Crystal  Symmetry  System  Method  Remark  Result  expt.
LaMnSi2(001)  Cmcm, No. 63  film thickness 6.0 Å  DFT-PBE  -  magnetic moment 0.64 μB/atom  -
rock salt RbF(001)  -  film thickness 11.5 Å  DFT-PBE  -  surface energy 0.14 J/m2  -
LuAlO3  R3c, No. 161  Al-site Cd (Cd_Al), 12.5% Cd doping  DFT-r2SCAN  -  net spin moment of the cell 1 μB; largest spin moment on one atom 0.092 μB  -
Sc3Zn2InO8  Cm  neutral Sc vacancy (site 1 of 3), 28-atom cell, from the pure elements  DFT-r2SCAN  doubtful: it includes the strain energy of another functional's geometry  formation energy 12.94 eV  -
Ir  -  (111)-oriented film, about 11 Å thick, with rhodium in place of the outermost iridium  RPBE  -  density of states within about 0.2 eV of the Fermi level 1.358 states/eV per atom  -
NaTaO3  R-3c, No. 167  -  DFT-PBEsol  -  volume 11.9 Å³/atom  NaTaO3 (Pnma): volume 12.54 Å³/atom (diffraction)
ScHf3(0001)  P63/mmc, No. 194  film thickness 10.1 Å  DFT-PBE  -  surface energy 1.64 J/m2  -
8H-SiC  P63mc  B substituting for C (site 3 of 4), 3.12% B  DFT-PBE  -  lattice constant a 3.104 Å; lattice constant c 20.36 Å; mean distance from the doped site to its 4 nearest neighbours 1.956 Å; change in volume per atom 0.680 %  -